| crystal | symmetry | case | theory | result | experiment |
|---|---|---|---|---|---|
| tetragonal ScPd<sub>14</sub>Zn | P4/mmm | gold substitutional on palladium (site 2 of 5), 3.57% Au doping | r²SCAN | unit-cell edge length a 5.554 angstrom; lattice constant c 7.834 angstrom; mean distance between the dopant and its 12 nearest neighbours 2.798 angstrom; ΔV<sub>atom</sub>/V<sub>atom</sub> 0.632 % | - |
| wurtzite InAs | - | bismuth substitutional on indium, sublattice concentration 1/18 | r²SCAN | unit-cell edge length a 4.336 angstrom; lattice constant c 7.119 angstrom; mean distance between the dopant and its 4 nearest neighbours 2.839 angstrom; ΔV<sub>atom</sub>/V<sub>atom</sub> 1.782 % | - |
| monoclinic IrCu<sub>2</sub>O<sub>5</sub> | C2/c | selenium substitutional on oxygen (2-fold site), sublattice concentration 1/30 | r²SCAN | unit-cell edge length a 9.681 angstrom; b-axis lattice constant 5.410 angstrom; lattice constant c 7.159 angstrom; mean distance between the dopant and its 2 nearest neighbours 2.313 angstrom; ΔV<sub>atom</sub>/V<sub>atom</sub> 3.520 % | - |
| orthorhombic Ca<sub>5</sub>NbN<sub>4</sub>F<sub>2</sub> | Amm2 | bismuth substitutional on niobium, sublattice concentration 1/4 | r²SCAN | unit-cell edge length a 6.977 angstrom; b-axis lattice constant 9.736 angstrom; lattice constant c 5.816 angstrom; mean distance between the dopant and its 4 nearest neighbours 2.357 angstrom; ΔV<sub>atom</sub>/V<sub>atom</sub> 1.682 % | - |
| rhombohedral In<sub>3</sub>Ga<sub>2</sub>AlN<sub>6</sub> | R3 | oxygen substitutional on nitrogen (site 1 of 4), 8.33% O doping | r²SCAN | unit-cell edge length a 5.784 angstrom; lattice constant c 16.60 angstrom; mean distance between the dopant and its 4 nearest neighbours 2.116 angstrom; ΔV<sub>atom</sub>/V<sub>atom</sub> 0.723 % | - |
| hexagonal YPdSn | P-62m | zirconium substitutional on yttrium, 16.7% Zr doping | r²SCAN | unit-cell edge length a 7.459 angstrom; lattice constant c 3.988 angstrom; mean distance between the dopant and its 11 nearest neighbours 3.105 angstrom; ΔV<sub>atom</sub>/V<sub>atom</sub> -1.569 % | - |
| orthorhombic TaNb<sub>2</sub>WS<sub>8</sub> | Pmm2 | arsenic substitutional on sulfur (next to 1 Nb and 2 Ta), sublattice concentration 1/16 | r2SCAN+rVV10 | unit-cell edge length a 3.304 angstrom; b-axis lattice constant 12.36 angstrom; lattice constant c 5.719 angstrom; mean distance between the dopant and its 3 nearest neighbours 2.585 angstrom; ΔV<sub>atom</sub>/V<sub>atom</sub> 0.665 % | - |
| hexagonal TiO | P-62m | - | r²SCAN | unit-cell edge length a 4.977 angstrom; lattice constant c 2.868 angstrom | a = 4.994, c = 2.877 Å (single crystal, X-ray diffraction) |